compound; space group; system; method; remark; maximum zone-center phonon frequency (no LO-TO splitting) [cm⁻¹]; measured
InS; R3m; -; LDA; without LO-TO splitting; 299; InS (Pnnm): highest zone-centre phonon 317.6 cm⁻¹ (single crystal, 300 K, Raman scattering)
ordered Ga0.5Al0.5As0.25Sb0.75; R3m; under uniaxial strain of -2.25% in the [0001] direction, other dimensions fixed; PET-OMat-S (machine-learned potential); without LO-TO splitting; 333; -
BaSrPb2O6; P4/mmm; -; MACE-MPA-0 (machine-learned potential); without LO-TO splitting; 615; -
marcasite ruthenium diphosphide; -; (100) biaxial strain, ε = +1.5%; CHGNet 0.3.0 (machine-learned potential); "doubtful: it relaxed to a cell whose proportions differ from the given one's by over 8%; without LO-TO splitting"; 247; -
wurtzite ZnO; P63mc; -; PBEsol; without LO-TO splitting; 535; highest zone-centre phonon 551.7 cm⁻¹ (single crystal, 10 K, inelastic neutron scattering)
rocksalt silver chloride; -; lattice fixed to that of NaCl; PBE; without LO-TO splitting; 72; unstrained AgCl (Fm-3m): highest zone-centre phonon 105 cm⁻¹ (290 K, far-infrared reflection)
In3NAs2; I-4m2; -; CHGNet 0.3.0+D3(BJ) (machine-learned potential); "doubtful: it relaxed to a cell whose proportions differ from the given one's by over 8%; without LO-TO splitting"; 335; -
MnCo2Ge; Fm-3m; -; PBE; without LO-TO splitting; 264; -